Simulation summary

formula & space group & system & method & remark & result & observed \\
\hline
beta-Sn & I41/amd & -0.8% uniaxial strain along [110] & MS2 & - & density of states N(E) averaged over approximately E$_F$ ± 0.2 eV 0.490 states/eV per atom; Fermi velocity averaged over the Fermi surface 12.58 10⁵ m/s & - \\
MoCoAl2 & P4/mmm & - & GGA-PBEsol & doubtful: the average over energy may be far from the value at the Fermi level itself, and can even change the other way & density of states N(E) averaged over approximately E$_F$ ± 0.2 eV 0.622 states/eV per atom & - \\
NbPtSi2 & P21/m & at 6 GPa & GGA-PBE & - & density of states N(E) averaged over approximately E$_F$ ± 0.2 eV 0.410 states/eV per atom & - \\
NiWMo$_2$ & Cmm2 & +1.6% uniaxial deformation along [100], cell otherwise fixed & r²SCAN & - & density of states N(E) averaged over approximately E$_F$ ± 0.2 eV 0.750 states/eV per atom; Fermi velocity averaged over the Fermi surface 4.664 10⁵ m/s & - \\
ZrVSiGe & Pmm2 & - & GGA-PBE & - & density of states N(E) averaged over approximately E$_F$ ± 0.2 eV 0.542 states/eV per atom & - \\
Ta$_2$TiVC$_4$ & C2/m & uniaxial strain ε = +2.4% along [010] & GGA-PBEsol & - & density of states N(E) averaged over approximately E$_F$ ± 0.2 eV 0.418 states/eV per atom; energy relative to the unstrained structure 8.748 meV/atom; uniaxial stress (+ tensile, − compressive) 11.65 GPa & - \\
Ta$_2$Nb$_2$Mo$_2$C$_3$ & C2/m & +1.5% biaxial strain parallel to (001) & GGA-PBEsol & - & density of states N(E) averaged over approximately E$_F$ ± 0.2 eV 0.388 states/eV per atom; energy relative to the unstrained structure 9.281 meV/atom; mean in-plane stress (negative in compression) 7.759 GPa & - \\
Sr$_3$Hg & Fm$\bar{3}$m & - & PBE+D3 & - & density of states N(E) averaged over approximately E$_F$ ± 0.2 eV 0.856 states/eV per atom; Fermi velocity averaged over the Fermi surface 3.141 10⁵ m/s & - \\
ordered Hf$_{0.75}$Ti$_{0.25}$N & Pmm2 & -2.25% uniaxial deformation along [001], cell otherwise fixed & vdW-DF & doubtful & density of states N(E) averaged over approximately E$_F$ ± 0.2 eV 0.291 states/eV per atom & - \\
indium phosphide & P6$_3$/mmc & - & revTPSS & - & density of states N(E) averaged over approximately E$_F$ ± 0.2 eV 0.336 states/eV per atom; Fermi velocity averaged over the Fermi surface 6.723 10⁵ m/s; relative energy vs. the wurtzite polymorph 199.4 meV/atom & - \\
Ba$_2$NaRuO$_6$ & Fm$\bar{3}$m & - & r²SCAN & - & density of states N(E) averaged over approximately E$_F$ ± 0.2 eV 0.423 states/eV per atom; spin polarisation near the Fermi level 95.56 %; max. atomic spin moment m$_s$ 0.543 μ_B & - \\
Ti5CN4 & C2/m & -3% biaxial strain in the (001) plane & DFT-LDA & - & density of states N(E) averaged over approximately E$_F$ ± 0.2 eV 0.341 states/eV per atom & - \\
Ni3Cu4 & I4/mmm & at 16 GPa & r²SCAN & - & density of states N(E) averaged over approximately E$_F$ ± 0.2 eV 0.718 states/eV per atom; spin polarisation near the Fermi level -40.35 %; max. atomic spin moment m$_s$ 0.508 μ_B & - \\
face-centered cubic gold & - & - & GGA-PBE & - & density of states N(E) averaged over approximately E$_F$ ± 0.2 eV 0.293 states/eV per atom; Fermi velocity averaged over the Fermi surface 13.20 10⁵ m/s; Voigt–Reuss–Hill shear modulus 18.05 GPa; Young's modulus E in the Hill approximation 51.93 GPa; stiffness matrix element C11 154.4 GPa; stiffness matrix element C12 133.3 GPa & shear modulus 28 GPa (fcc, 293 K), Young's modulus 78 GPa (isotropic), C11 186 GPa (fcc), C12 169.7 GPa (single crystal, 0 K) \\
IrSn4 & Ccce & -1.5% biaxial strain in the (001) plane & revPBE & doubtful & density of states N(E) averaged over approximately E$_F$ ± 0.2 eV 0.429 states/eV per atom & - \\
Li$_2$PbNAs & P4/mmm & +0.5% biaxial strain parallel to (001) & GGA-PBE & - & density of states N(E) averaged over approximately E$_F$ ± 0.2 eV 0.584 states/eV per atom; energy relative to the unstrained structure 0.248 meV/atom; mean in-plane stress (negative in compression) 0.674 GPa & - \\